Nb5Cu4Ge4 in I4/m; r2SCAN meta-GGA; average volume per atom 15.0 Å³ per atom
Hg$_3$Se$_2$Cl$_2$ in I2$_1$3; r2SCAN with spin–orbit coupling; spin-splitting energy ΔE (VB) 4 meV; magnitude of the conduction-band spin splitting 0.00 meV
LiNd2FeO6 in R-3; r2SCAN+U; m$_h$* (ab plane) 4.0 m_e; c-axis hole mass m$_h$,c 0.89 m_e
Ru$_6$WTi$_5$ in Immm; r2SCAN meta-GGA; nearest-neighbour Ti–Ru distance 2.65 Å; nearest-neighbour W–Ru distance 2.66 Å
CaNiRhGe2 in I-4m2; r2SCAN meta-GGA; N(E$_F$) 0.55 per eV per atom
Ni$_4$Ti$_5$P$_4$ in I4/m; r2SCAN meta-GGA; Ti 3d orbital occupancy per atom 3.1; occupied Ti 3d band centre relative to E$_F$ -2.09 eV; Ni 3d orbital occupancy per atom 8.9; occupied Ni 3d band centre relative to E$_F$ -2.39 eV; P 3p orbital occupancy per atom 3.9; occupied P 3p band centre relative to E$_F$ -4.96 eV
Ca$_6$SbAs$_3$ in Cmc2$_1$; r2SCAN+rVV10; density-of-states mass of conduction electrons 0.37 m_e; electron effective density of states (Nc) at room temperature 5.7e+18 cm^-3; CB1–CB2 separation 0.30 eV; m$_h$* 1.2 m_e; m*$_{DOS}$,h 2.4 m_e; N$_v$ at room temperature 9.4e+19 cm^-3
CaPdIn6 in P4/mmm; r2SCAN meta-GGA; volume-normalized absorption cross section of a small nanosphere in water (400–700 nm) 11 μm²/μm³; volume-normalized absorption cross section of a small nanosphere in water (700–1350 nm) 4.6 μm²/μm³
BaNa$_4$Si$_2$Se$_6$ in C2; r2SCAN with spin–orbit coupling; bandgap (r2SCAN, SOC included) 3.06 eV
InAu$_2$La$_8$ in C2/m; r2SCAN meta-GGA; E$_f$ -0.46 eV atom⁻¹
Sc2NiCuGa4 in Amm2; r2SCAN meta-GGA (remark: metallic, and in good metals electrons carry most of the heat); Pugh's ratio B/G 1.58; longitudinal sound velocity 5.67 km/s; transverse wave speed c$_T$ 3.32 km/s; mean sound velocity v$_m$ 3.68 km/s; Debye temperature 440 K; minimum lattice contribution to the thermal conductivity 1.1 W/m·K
stannite Cu2MnSnS4 in I-42m; r2SCAN meta-GGA; largest sphere-integrated spin magnetic moment 4.15 μ_B [expt.: ordered moment = 4.28 μB (single crystal, for Mn, 2 K, single-crystal neutron diffraction)]
Al$_4$Mo$_3$Ge$_2$ in C2; r2SCAN meta-GGA; shear modulus 102 GPa; modulus of elasticity 254 GPa; Poisson's coefficient ν 0.25; density 6.65 g/cm³; bulk modulus −V(∂P/∂V) 168 GPa; universal anisotropy index A^U 0.58
Bi$_2$CrTi$_6$ in P$\bar{6}$2m; r2SCAN meta-GGA; average volume per atom 18.8 Å³ per atom
Tl$_2$NaPS$_4$ in I$\bar{4}$2m; r2SCAN+rVV10; Tl 6s orbital occupancy per atom 1.8; occupied Tl 6s band center relative to the valence band maximum -4.04 eV; Tl 6p orbital occupancy per atom 1.0; P 3p orbital occupancy per atom 2.8; S 3p orbital occupancy per atom 4.6; occupied S 3p band center relative to the valence band maximum -2.22 eV
Ni$_3$Na$_3$AsO$_8$ in P$\bar{1}$; r2SCAN+U; saturation magnetization 0.29 T